trigonal Hf2Ni6Al [P-3m1, #164]
functional: DFT (r2SCAN)
average volume per atom: 13.1 A^3/atom

monoclinic RbFeScF6 [C2, #5]
functional: r²SCAN+U
average volume per atom: 17.6 A^3/atom

monoclinic Th6PSe3S2 [C2/m, #12]
functional: r²SCAN+rVV10
average volume per atom: 24.9 A^3/atom

tetragonal Ta3Mo2 [I4/mmm, #139]
functional: DFT (r2SCAN)
average volume per atom: 16.9 A^3/atom

tetragonal CaMnIrSi2 [I-4m2, #119]
functional: DFT (r2SCAN)
average volume per atom: 16.5 A^3/atom

monoclinic C3H5N5O [P21/c, #14]
functional: r²SCAN+rVV10
average volume per atom: 9.0 A^3/atom
measured: volume = 9.49 Å³/atom (diffraction)

tetragonal ordered In0.5Al0.5F2 [I4/mcm, #140]
functional: DFT (r2SCAN)
average volume per atom: 13.7 A^3/atom

monoclinic Sr3Ti5O12 [C2/c, #15]
functional: r²SCAN+U
average volume per atom: 13.4 A^3/atom